* hexagonal intermetallic Li₃Ag (0001) surface (P6₃/mmc, #194), 4.6 Å thick layer: RPBE calculated band gap 0.00 eV
* trigonal GaAlNAs (11-20) surface (P3m1, #156), 3.5 Å thick layer: GGA-PBEsol calculated band gap 2.17 eV
* tetragonal GeSi₂N₄ (I-42d, #122): HSE06@PBE calculated band gap 4.58 eV
* strontiofluorite (SrF₂), (111) slab, 16.9 Å thick layer: GGA-PBE calculated band gap 6.33 eV
* HfGeZrTiO8 (I-4): BLYP calculated band gap 3.09 eV
* tetragonal ordered TiGa₀.₅Al₀.₅ (110) surface (P4/mmm, #123), 8.0 Å thick layer: GGA-PBEsol calculated band gap 0.00 eV
* ZrO2 (Pca21), (100) surface, 10.5 Å film: GGA-PBE (remark: doubtful: a label or description may not fit the structure that was computed) calculated band gap 3.59 eV; vs observed: bulk ZrO2 (phase not stated): band gap 5.7 eV (approximate)
* MgAl2 (P-3m1), (10-11) surface, 7.6 Å film: BLYP calculated band gap 0.00 eV
* rhombohedral ordered In₀.₈Al₀.₂As₀.₄Sb₀.₆ (11-20) surface (R3m, #160), 9.0 Å thick layer: HSEsol calculated band gap 1.26 eV
* rhombohedral KAgHN (R3m, #160): HSE calculated band gap 0.00 eV
* orthorhombic tin oxide SnO (Pmn2₁, #31), two-dimensional (2D) nanosheet, thickness of 2 layers: HSE06@PBE calculated band gap 2.83 eV; vs observed: SnO (P4/nmm): optical gap 4.2 eV (nanostructure, 1 layer, electron energy-loss onset)
* cubic intermetallic PdPtCu₆ (Fm-3m, #225): GGA-PBE calculated band gap 0.00 eV
* trigonal Sn₂PbSeTe₂ (11-20) surface (P3m1, #156), 6.6 Å thick layer: HSE06@PBE calculated band gap 0.65 eV
* Si (001) surface, H-passivated thin film, t = 5.4 Å: HSE06@PBE calculated band gap 2.72 eV; vs observed: bulk Si (cubic, Fd-3m): band gap 1.12 eV (298 K)
* monoclinic cobalt gallium arsenide Co₂GaAs (100) surface (P2₁, #4), 9.3 Å thick layer: GGA-PBE calculated band gap 0.00 eV
* Ge₄H, two-dimensional (2D) nanosheet, Cl substitution at the outermost H sites: HSE calculated band gap 0.70 eV
* NbCrC (P4/nmm), (100) surface, 6.2 Å film: GGA-PBEsol calculated band gap 0.00 eV
* Ba6N2BiSb (P-6m2): HSE03 calculated band gap 1.19 eV
* 2H-WTe₂, two-dimensional (2D) nanosheet, thickness of 2 layers: B3LYP calculated band gap 1.83 eV; vs observed: WTe2 (1T', 6-layer polytype): band gap 0.06 eV (quantum spin Hall monolayer on bilayer graphene/6H-SiC, ARPES)
* AlTaN2O (Cc): B3LYP calculated band gap 4.62 eV
* trigonal ordered Cd₀.₅Zn₀.₅S (11-20) surface (P3m1, #156), 3.9 Å thick layer: HSE06+D3(BJ) calculated band gap 3.79 eV
* monoclinic cadmium tin oxide Cd₂Sn₃O₈ (C2/m, #12): PBE0@PBE calculated band gap 3.54 eV
* zinc oxide ZnO, (10-10) slab, 8.4 Å thick layer: HSE06@PBE calculated band gap 2.69 eV; vs observed: bulk ZnO (wurtzite, P63mc): band gap 3.2 eV
* orthorhombic lithium gallium vanadium sulfide LiGaVS₄ (Imma, #74): GGA-PBEsol calculated band gap 0.00 eV
* platinum germanide PtGe₂, (010) thin film, thickness of about 12 Å, with substitution of the outermost Ge by Ti: GGA-PBEsol calculated band gap 0.00 eV
* HfO2 (P42/nmc): GW (G₀W₀@PBE) calculated band gap 6.12 eV; vs observed: HfO2 (phase not stated): band gap 6.0 eV (gate oxide)
* Mo5Se7Te3 (Cm), sheet, 1 layer: HSE06@PBE calculated band gap 1.86 eV
* tin oxide SnO₂, (001) thin film, thickness of about 8 Å, with substitution of the outermost Sn by Si: HSE calculated band gap 1.90 eV
* intermetallic AlCu, (100) thin film, with a thickness of about 11 Å: GGA-PBEsol calculated band gap 0.00 eV
* MnCoNi2 (Pmmm), (110) surface, 6.1 Å film: GGA-PBEsol (remark: not the ground state) calculated band gap 0.00 eV
* monoclinic titanium sulfide TiS₃ (P2₁/m, #11): PBE+D3(BJ) calculated band gap 0.23 eV; vs observed: band gap 1.3 eV
* ScAlN2 (P3m1): GLLB-SC calculated band gap 5.63 eV